Simulation summary

When a (11-20)-oriented ZnMgSSe surface (space group R3m) (d_slab = 10.0 Å) is calculated with DFT-r2SCAN, the EA is 3.27 eV.
When a (111)-oriented Zn3V surface (space group Pm-3m) (d_slab = 4.3 Å) is calculated with DFT-PBEsol, the average nearest-neighbor distance is 2.497 angstrom, the film thickness t from the outermost nuclear positions is 2.613 angstrom and the min. internuclear distance is 2.497 angstrom.
When a 2D slab of MoReS2Se2 (space group C2/m) (1-layer slab) is calculated with PBE+D3(BJ) (remark: doubtful), the work function is 4.07 eV.
We ran DFT (LDA) on AlGaIn2As4 (space group Cm) and found that its volume per atom is 24.9 Å^3/atom.
We ran DFT-PBEsol on a (010) film of Pt2GeSi (about 12 Å thick (on the ordered crystal's own axes), with Sn for the outermost Ge) and found that its electronic DOS in a window of about ±0.2 eV centered on the Fermi energy is 0.414 states/eV per atom.
When Ir-site Pt in IrMo3 (space group Pm-3n) (x_Pt = 12.5%) is calculated with DFT-PBEsol, the electronic DOS in a window of about ±0.4 eV centered on the Fermi energy is 1.063 states/eV per atom.
We ran DFT-PBE on a (110)-oriented NiNbSi surface (space group F-43m) (d_slab = 9.8 Å) (remark: doubtful: it includes the strain energy of another functional's geometry) and found that its surface energy is 1.69 J/m².
We ran DFT-PBE on a (11-20)-oriented BiSb surface (space group R3m) (d_slab = 8.9 Å) and found that its ionization potential is 4.30 eV.
We ran LAK on PdSeS (space group P213) (remark: doubtful: the average over energy may be far from the value at the Fermi level itself, and can even change the other way) and found that its electronic DOS in a window of about ±0.4 eV centered on the Fermi energy is 0.543 states/eV per atom.
When a 2D slab of 3R-WS2 (space group R3m) (number of layers: 3) is calculated with DFT (LDA) (remark: doubtful), the ionization potential is 5.26 eV. In experiments on WS2 (R3m), the ionisation energy is 5.74 eV (film, 1 layer).
When Ga2CdO4 spinel is calculated with DFT-PBEsol, the density is 6.512 g cm⁻³, the average nearest-neighbor distance is 2.034 angstrom, the lattice parameter along the a axis is 8.637 angstrom and the mean separation ⟨d⟩ between cadmium and its 4 closest neighbors is 2.139 angstrom. In experiments on it, the density is 6.62 g/cm³ (spinel, X-ray density) and a = 8.57 Å (spinel).
When tetragonal ZrOS (space group P4/nmm) is calculated with PET-OMat-S (machine-learned potential), the volume per atom is 13.9 Å^3/atom. When ZrOS (P213) is measured, the volume is 15.40 Å³/atom (diffraction).
When a neutral Te-on-Hg antisite defect in HgCdMg2Te4 (space group Pm) (32-atom supercell) is calculated with DFT-r2SCAN, the mean radial shift ⟨Δr⟩ of the defect's first neighbours (negative if inward) is 0.213 angstrom and the maximum host-atom displacement is 0.298 angstrom.
When a (010)-oriented Al2GaInSb4 surface (space group Cm) (d_slab = 6.6 Å) is calculated with DFT-r2SCAN, the ionization potential is 4.94 eV.
We ran DFT-PBEsol on ZrSiSe (space group P4/nmm) and found that its heat of formation is -1.18 eV per atom.
We ran DFT-PBE on a (100)-oriented tetragonal ZrO2 surface (d_slab = 3.6 Å) and found that its ionization potential is 6.23 eV.
When BiSnSbS4 (space group R3m) is calculated with DFT-PBE (remark: doubtful: the k-points may have missed a band edge, or a crossing of bands), the computed bandgap energy is 0.61 eV.
We ran DFT-r2SCAN on the (100) surface of Co2C (space group Pnnm) (8.6 Å film) and found that its net spin moment is 0.41 μB per atom.
We ran DFT-PBEsol on a (100)-oriented PbMg surface (space group Pmma) (d_slab = 13.3 Å) and found that its average nearest-neighbor distance is 3.171 angstrom, its film thickness t from the outermost nuclear positions is 10.62 angstrom and its min. internuclear distance is 3.160 angstrom.
When the (100) surface of Zn2NCl (space group Pna21) (9.1 Å film) is calculated with DFT-HSE06, the ionization potential is 6.43 eV.
We ran DFT-PBEsol on a (100)-oriented ordered TaAs0.5P0.5 surface (space group Imm2) (d_slab = 10.1 Å) and found that its electronic DOS in a window of about ±0.2 eV centered on the Fermi energy is 0.454 states/eV per atom.
We ran PET-OMat-S (machine-learned potential) on Na2CdPb (space group F-43m) and found that its heat of formation is -0.14 eV per atom.
We ran DFT-PBE on a (11-20)-oriented CuPt-ordered Ga0.5Al0.5As surface (d_slab = 10.1 Å) and found that its ionization potential is 5.14 eV.
We ran DFT (LDA) on ZrTi2S3Se3 (space group P3m1) and found that its electronic DOS in a window of about ±0.4 eV centered on the Fermi energy is 0.286 states/eV per atom.
We ran rev-vdW-DF2 on a sheet of PbSe (space group Cmcm) (1 layer) and found that its heat of formation is -0.40 eV per atom.
When a (11-20)-oriented WC-type MoN surface (d_slab = 5.7 Å) is calculated with DFT-r2SCAN (remark: doubtful: it includes the strain energy of another functional's geometry), the surface energy is 2.03 J/m².
We ran HSE06@PBE on a (010)-oriented PtPdRb4C4 surface (space group C2/m) (d_slab = 8.0 Å) and found that its computed direct band gap is 1.617 eV.
When a neutral C-on-N antisite defect in NbZrCN (space group R3m) (28-atom supercell) is calculated with DFT-PBE, the electronic DOS in a window of about ±0.4 eV centered on the Fermi energy is 0.316 states/eV per atom.
When AuCu3-type In3Sc (space group Pm-3m) is calculated with DFT-PBEsol, the volume per atom is 22.1 Å^3/atom. In the lab, it shows a volume of 22.18 Å³/atom (diffraction).
When zinc-blende CuBr is calculated with DFT-r2SCAN, the Voigt–Reuss–Hill shear modulus is 11.38 GPa, the polycrystalline Young's modulus (Hill) is 31.73 GPa, the elastic stiffness coefficient c11 is 57.91 GPa, the elastic stiffness coefficient c12 is 45.42 GPa, the elastic stiffness coefficient c44 is 17.00 GPa and the Poisson's ratio ν_H in the Hill approximation is 0.393. Experiment gives CuBr (F-43m) a C11 of 43.5 GPa, a C12 of 34.9 GPa and a C44 of 14.7 GPa.
We ran WC on Na8Ti3SnO12 (space group C2) and found that its conduction-band effective mass is 0.95 m_0.
We ran DFT (LDA) on a sheet of NiClI (space group R3m) (2 layers) (remark: doubtful) and found that its work function is 5.74 eV.